SevenNet-l3i5 (machine-learned potential) predicts that SnZrO3 (Amm2) has a cell volume per atom of 15 Å³ per atom.
r²SCAN gives LaY3Ag4O4 (I4mm) (-1% biaxial strain in the (100) plane) a cell volume per atom of 19 Å³ per atom.
PET-OMAD-S (machine-learned potential) predicts that CoPd2IrGe8 (C2) (at 6 GPa) has a cell volume per atom of 15 Å³ per atom.
HISS predicts that Au3Zn8 (C2/m) has a cell volume per atom of 15 Å³ per atom.
r²SCAN predicts that Ga5AlP2As4 (Pmm2) has a cell volume per atom of 22 Å³ per atom.
EAM (force field) predicts that CoNiCu3 (Imm2) (at 5 GPa) has a cell volume per atom of 11 Å³ per atom.
Measurements on unstrained Ta3Au (Pm-3n) find a volume of 17.78 Å³/atom (diffraction). GGA-PBEsol predicts that A15 Ta3Au (Pm-3n) (-1% biaxial strain in the (111) plane) has a cell volume per atom of 17 Å³ per atom.
r²SCAN predicts that BaAl2GeO6 (R-3) has a cell volume per atom of 13 Å³ per atom.
r²SCAN gives Cu2HgGeSeTe3 (Cm) (-1.2% biaxial strain in the (001) plane) a cell volume per atom of 27 Å³ per atom.
PBEsol+D3(BJ) predicts that C2H3P (Cmc2_1) has a cell volume per atom of 11 Å³ per atom.
r²SCAN predicts that CoPt2Cu2 (P-3m1) (+1.2% uniaxial strain along [0001]) has a cell volume per atom of 13 Å³ per atom.
GGA-PBEsol predicts that Tl2Al2Se3S (Pm) has a cell volume per atom of 30 Å³ per atom.
PET-OMAD-S (machine-learned potential) predicts that Ti8AgPdZn2 (I4/mmm) has a cell volume per atom of 16 Å³ per atom.
EAM (force field) gives Fe10CoPd (C2/m) a cell volume per atom of 12 Å³ per atom.
MACE-MPA-0 (machine-learned potential) gives MnFeCo3Ni3 (Cccm) (+2% biaxial strain in the (001) plane) a cell volume per atom of 11 Å³ per atom.
GGA-PBEsol predicts that Hf2CoSi2 (C2/m) has a cell volume per atom of 15 Å³ per atom.
GGA-PBEsol gives AlInCr2O8 (P-3m1) a cell volume per atom of 14 Å³ per atom.
Measurements on ScAuSn (F-43m) find a volume of 22.04 Å³/atom (diffraction). HSE predicts that ScAuSn (P-62m) has a cell volume per atom of 21 Å³ per atom.
GGA-PBEsol predicts that CuPTe3 (Cmc2_1) has a cell volume per atom of 26 Å³ per atom.
r²SCAN+rVV10 predicts that Zn2CrS4 (I-42m) has a cell volume per atom of 22 Å³ per atom.
r²SCAN gives Ca2Ni3As (R-3m) a cell volume per atom of 16 Å³ per atom.
MACE-MPA-0 (machine-learned potential) gives Ba2PrRuO6 (P4/mmm) (+4.5% uniaxial strain along [100]) a cell volume per atom of 17 Å³ per atom.
PET-OMat-S (machine-learned potential) gives ZrTa3Si3Ge (Pm) a cell volume per atom of 16 Å³ per atom.
MACE-MPA-0 (machine-learned potential) gives sodium perrhenate (I4_1/amd) a cell volume per atom of 18 Å³ per atom.
GGA-PBEsol gives Sr2IrInO6 (C2/m) (-0.75% biaxial strain in the (001) plane) a cell volume per atom of 13 Å³ per atom.
Measurements on unstrained MgGeO3 (C2/c) find a volume of 10.88 Å³/atom (293 K, diffraction). r²SCAN+D3(BJ)-ATM gives magnesium metagermanate (Pbca) (-0.75% biaxial strain in the (001) plane) a cell volume per atom of 11 Å³ per atom.
DFT-LDA predicts that In3GaP3As (P3m1) has a cell volume per atom of 24 Å³ per atom.
PET-OMat-S (machine-learned potential) predicts that Zr4NiPtGe2Si2 (Cm) has a cell volume per atom of 17 Å³ per atom.
MACE-MPA-0+D3(BJ) (machine-learned potential) predicts that AgS2TaO7 (Cmcm) has a cell volume per atom of 14 Å³ per atom.
GGA-PBEsol gives SnGe7C2 (I-4m2) (-0.75% uniaxial strain along [100]) a cell volume per atom of 19 Å³ per atom.
GGA-PBEsol gives VGaF3 (Pm-3m) (-1% biaxial strain in the (001) plane) a cell volume per atom of 13 Å³ per atom.
GGA-PBEsol predicts that AlCu6 (C2/m) has a cell volume per atom of 12 Å³ per atom.